| crystal | space group | case | theory | result | measured |
|---|---|---|---|---|---|
| Mg2NF | I41/amd | +2% biaxial strain in the (110) plane, other dimensions held | GLLB-SC | calculated minimum direct band gap 4.568 eV | - |
| YVO4 | P2/c | - | HSE06 | calculated minimum direct band gap 3.837 eV | YVO4 (I41/amd): band gap = 3.5 eV |
| Sr2LaTaO6 | C2/m | lattice fixed to that of Ba2LaTaO6 | HSE06 | calculated minimum direct band gap 5.278 eV | - |
| CdZn3S3Te | P3m1 | +1.5% uniaxial strain along [1-100] | DD-r2SCANH | calculated minimum direct band gap 1.526 eV | - |
| In2Ga5N7 | R3m | - | HSE06 | calculated minimum direct band gap 1.367 eV; directionally averaged hole effective mass (harmonic mean) 0.553 m₀ | - |
| KLiIn2Se4 | I-4 | - | HSE06 | calculated minimum direct band gap 2.341 eV | - |
| BaMgBiF | P4/nmm | under biaxial strain of +2% in the (001) plane, other dimensions fixed | optB88-vdW | calculated minimum direct band gap 1.219 eV | unstrained BaMgBiF (LaOAgS-type (1111) tetragonal, P4/nmm): band gap = 0.9 eV (powder, diffuse reflectance) |
| CaY2SnO6 | R3 | +3% biaxial strain in the (10-10) plane | HSE06 | calculated minimum direct band gap 5.199 eV; energy difference ΔE with respect to the unstrained lattice 16.44 meV/atom; mean biaxial stress (tension positive) 6.215 GPa | - |